First-principles data

compound; symmetry; system; functional; remark; result; experiment
monoclinic Ta₂RuCN₂; Pm; -; PET-OMAD-S (machine-learned potential); without LO-TO splitting; maximum zone-center phonon frequency (no LO-TO splitting) 712 1/cm; -
monoclinic AgBrCl; P2₁/m; ε = +2% along [010], all other strain components zero; HSE06+D3(BJ); -; min. optical phonon freq. at Γ (imag. as negative) 28.68 1/cm; -
trigonal InGa₅Sb₃As₃; P3m1; -; r2SCAN; -; "theoretical density 5.446 g cm⁻³; ⟨dNN⟩ 2.535 angstrom; lattice constant a 4.215 angstrom; cell length c 20.88 angstrom; ⟨d⟩ from the Sb site to its 4 NNs 2.640 angstrom"; -
tetragonal TaNi₂Si₂; I4/mmm; -; SG4; -; "density of electronic states g(E) within roughly 0.2 eV on either side of the Fermi level 0.481 states/eV per atom; GH 84.58 GPa; Hill Young's modulus EH 224.8 GPa; elastic constant C11 283.7 GPa; elastic constant C12 189.8 GPa; elastic constant C13 172.2 GPa"; -
triclinic GaPS₃Se; P1; -; r2SCAN+D3(BJ); -; "ε∞ (isotropic average) 5.465; n_avg (long-wavelength limit, mean over directions) 2.338"; -
tetragonal BaCa; P4/mmm; -; r2SCAN; -; "basal-plane resistivity due to electron-phonon scattering at room temperature 94.79 μΩ·cm; c-axis resistivity due to electron-phonon scattering at room temperature 94.87 μΩ·cm; electron-phonon coupling parameter 0.499; electron mean free path at room temperature 3.090 nm"; -
tetragonal Ba₂IrZnN; P4/mmm; uniaxial strain ε = -2% along [110]; HSE06; -; theoretical band gap 0.00 eV; -
rhombohedral GaAlO₃; R3m; -; PET-MAD-S 1.6+D3(BJ) (machine-learned potential); -; "directionally averaged lattice thermal conductivity κL at room temperature 6.162 W/mK; 300 K lattice thermal conductivity (LTC) transverse to the c axis 7.206 W/mK; c-axis κ_lat at room temperature 4.072 W/mK; directionally averaged lattice thermal conductivity at room temperature without isotope scattering 6.179 W/mK"; -
La2Ru2Zn; Immm; -; PBEsol; without LO-TO splitting; maximum zone-center phonon frequency (no LO-TO splitting) 223 1/cm; -
cubic Ag₇Al; Fm3̄m; -; PBEsol; -; "density of electronic states g(E) within roughly 0.2 eV on either side of the Fermi level 0.229 states/eV per atom; GH 40.85 GPa; Hill Young's modulus EH 110.0 GPa; elastic constant C11 149.5 GPa; elastic constant C12 104.7 GPa; elastic constant C44 61.01 GPa"; -
tetragonal AlSc₃Ru₂; P4/mmm; -; PBEsol; -; room-temperature resistivity 9.6 μΩ·cm; -
orthorhombic Cd₂Zn₃Se₄Te; Imm2; same cell size and shape as Mg₂Zn₃Se₄Te; PBEsol; -; min. optical phonon freq. at Γ (imag. as negative) 29.75 1/cm; -
orthorhombic Cd₅Se₃Te₂; Imm2; -; HSE06; -; theoretical lowest direct band-gap energy E_dir 1.139 eV; CdSe0.6Te0.4 (hexagonal, P63mc): band gap = 1.55 eV (film, optical absorption)
hexagonal Sc₂GeTe; P6₃/mmc; -; PBEsol; -; compression modulus 75 GPa; -
open-framework Si (Si24); -; uniaxial strain ε = +0.8% along [010]; PBEsol; -; "total energy per atom referenced to zero strain 0.739 meV per atom; uniaxial normal stress (compression negative) 1.405 GPa"; -
CaScZn4; Pmmm; +1% biaxial strain in the (001) plane; PBEsol; without LO-TO splitting; maximum zone-center phonon frequency (no LO-TO splitting) 228 1/cm; -
triclinic Gd₃CuO₆; P1̄; -; HSE06; -; theoretical band gap 1.85 eV; -
orthorhombic PdNiAuIn; Pmmm; ε_biax = -1% in the (001) plane; OFR2; doubtful; mean carrier speed at the Fermi energy 4.066 10⁵ m/s; -
monoclinic Au₃Al₂GaSe₆; C2/m; -; PBEsol; doubtful; "ε∞ (isotropic average) 9.599; n_avg (long-wavelength limit, mean over directions) 3.098"; -
ZrMn2B4; Imm2; -; MACE-MPA-0 (machine-learned potential); doubtful: it relaxed to a cell whose proportions differ from the given one's by over 8%; compression modulus 236 GPa; -
rhombohedral Y₃MoO₆; R3̄; -; r2SCAN; doubtful; hole effective mass (harmonic mean over directions) 4.630 m_0; -
rhombohedral ScCuOS; R3̄m; -; optB88-vdW; doubtful: it includes the strain energy of another functional's geometry; formation energy -2.13 eV per atom; -
In2Al2P3Sb; R3m; on the lattice of Ga2Al2P3Sb; HSE06; -; theoretical lowest direct band-gap energy E_dir 1.586 eV; -
cubic SrSiO₃; Pm3̄m; P = 15 GPa; r2SCAN; -; "lattice constant a 3.588 angstrom; theoretical density 5.885 g cm⁻³; ⟨dNN⟩ 1.943 angstrom; minimum first-shell distance around Sr 2.537 angstrom; d_max from Sr to its first coordination shell 2.537 angstrom; change in cell volume -5.613 %"; SrSiO3 (hexagonal SrSiO3) at ambient pressure: density = 3.65 g/cm³ (single crystal)